DFT results

Task: estimate the optB88-vdW result for Ti2SnCaO6 (P4mm).
Answer: average volume per atom 12.6 Å³/atom

Task: estimate the GGA-PBEsol result for Ba5As2OSe (P4/mmm).
Answer: effective mass of electrons 0.27 m0

Q: What does LDA give for MgNa2SnSe4 (I-4)?
A: The average volume per atom is 27.1 Å³/atom.

Q: What does GGA-PBEsol give for FeMo4Ti5 (P4/mmm)?
A: The density of electronic states g(E) within roughly 0.2 eV on either side of the Fermi level is 1.310 states/eV per atom.

Task: estimate the GGA-PBEsol result for Al4Cu3CoTa4 (Amm2) (pressure: 10 GPa).
Answer: average volume per atom 13.4 Å³/atom

Task: estimate the HISS result for Pt2RhMo3 (P3m1).
Answer: density of electronic states g(E) within roughly 0.2 eV on either side of the Fermi level 0.602 states/eV per atom

Q: What does rev-vdW-DF2 give for MoSn2S2Se4 (P3m1) (at 1.5 GPa)?
A: The density of electronic states g(E) within roughly 0.2 eV on either side of the Fermi level is 0.220 states/eV per atom.

Q: What does HSE give for Ba2LaNbO6 (C2/m) (+4.5% shear strain between [010] and [100])?
A: The calculated VBM–CBM gap is 4.64 eV.

When CS2 (Cmce) at ambient pressure is measured, the highest zone-centre phonon is 1530 cm⁻¹ (ATR infrared).
Q: What does rVV10 give for carbon disulphide (P42/mnm) (pressure: 1.5 GPa) (remark: without LO-TO splitting)?
A: The top zone-centre optical mode is 1484 cm^-1.

Task: estimate the PET-OMAD-S (machine-learned potential) result for InCaI3 (R3m).
Answer: B0 13 GPa

Q: What does r²SCAN give for Rb2NbVS4 (P-6m2)?
A: The second-order elastic constant C44 is 43.27 GPa, the νH is 0.231, the vL (polycrystal) is 5.525 km/s, the transverse elastic wave velocity in the polycrystal is 3.266 km/s and the Debye temperature derived from elastic moduli is 393.4 K.

Task: estimate the TASK result for C6H14F2N2O10Sn2 (P-1) (pressure: 1 GPa).
Answer: calculated VBM–CBM gap 3.46 eV